Computed values

ordered Ga<sub>0.2</sub>Al<sub>0.8</sub>As (space group I-4) | r²SCAN+D3(BJ) (remark: doubtful: it includes the strain energy of another functional's geometry) | heat of formation -0.56 eV atom⁻¹
6H-SiC (space group P63mc), started as P63mc (form 1) | PBEsol | heat of formation -0.27 eV atom⁻¹ [observed: formation enthalpy = -65.2 kJ/mol (6H, 298 K)]
IrP2 (space group P21/c) | PBEsol | heat of formation -0.79 eV atom⁻¹
Cs<sub>3</sub>BiCl<sub>6</sub> (space group Fm-3m) | PBE+D3(BJ) | heat of formation -1.74 eV atom⁻¹
YScAlN<sub>3</sub> (space group Imm2) | r2SCAN (remark: doubtful: it includes the strain energy of another functional's geometry) | heat of formation -1.64 eV atom⁻¹
PdAu2 (space group Cmcm) | LDA (remark: doubtful: it includes the strain energy of another functional's geometry) | heat of formation -0.04 eV atom⁻¹
ordered Ta<sub>0.5</sub>Nb<sub>0.5</sub>C (space group P-6) | PBEsol | heat of formation -0.13 eV atom⁻¹
KSrZrNbO6 (space group P42/mmc) | PBEsol | heat of formation -3.00 eV atom⁻¹
K<sub>4</sub>HgP<sub>2</sub> (space group R-3m) | r2SCAN (remark: doubtful: it includes the strain energy of another functional's geometry) | heat of formation -0.50 eV atom⁻¹
ordered MnSi<sub>0.25</sub>Ge<sub>0.75</sub> (space group R3) | PBE | heat of formation -0.19 eV atom⁻¹
ZrSeTe (space group R3m) | LDA (remark: doubtful: it includes the strain energy of another functional's geometry) | heat of formation -0.98 eV atom⁻¹
Ga<sub>2</sub>B<sub>2</sub>N<sub>3</sub>P (space group P3m1) | PBE+D3(BJ) | heat of formation -0.13 eV atom⁻¹
YScGaN<sub>3</sub> (space group Cmmm) | PBEsol | heat of formation -1.25 eV atom⁻¹
ScGa<sub>2</sub>In<sub>3</sub>N<sub>6</sub> (space group C2/m) | rSCAN (remark: doubtful: it includes the strain energy of another functional's geometry) | heat of formation -0.33 eV atom⁻¹
ordered Zr<sub>0.5</sub>Ti<sub>0.5</sub>Si (space group Pmmn) | rSCAN (remark: doubtful: it includes the strain energy of another functional's geometry) | heat of formation -0.58 eV atom⁻¹
YNi<sub>2</sub>Si<sub>2</sub> (space group I4/mmm) | MACE-MPA-0 (machine-learned potential) | heat of formation -0.86 eV atom⁻¹
trirutile CoTa<sub>2</sub>O<sub>6</sub>, spins ferromagnetic | revTPSS (remark: doubtful: it includes the strain energy of another functional's geometry) | heat of formation -2.33 eV atom⁻¹
Zr<sub>2</sub>TiMoSe<sub>8</sub> (space group P2/m) | LDA (remark: doubtful: it includes the strain energy of another functional's geometry) | heat of formation -1.03 eV atom⁻¹
InSb (space group Immm) | SCAN (remark: doubtful: it includes the strain energy of another functional's geometry) | heat of formation -0.03 eV atom⁻¹ [observed: InSb (F-43m): formation enthalpy = -30.5 kJ/mol, or -0.158 eV/atom]
HfTaSi<sub>4</sub> (space group Amm2) | PET-OMAD-S (machine-learned potential) | heat of formation -0.53 eV atom⁻¹
SbBN<sub>2</sub> (space group Pmmn) | rev-vdW-DF2 | heat of formation 0.12 eV atom⁻¹
NaBiSe<sub>2</sub> (space group Imma) | r2SCAN (remark: doubtful: it includes the strain energy of another functional's geometry) | heat of formation -0.80 eV atom⁻¹
GeSiO4 (space group F-43m) | MACE-MPA-0+D3(BJ) (machine-learned potential) | heat of formation -2.31 eV atom⁻¹
IrRu<sub>3</sub>Si<sub>4</sub> (space group Pm) | PBE | heat of formation -0.61 eV atom⁻¹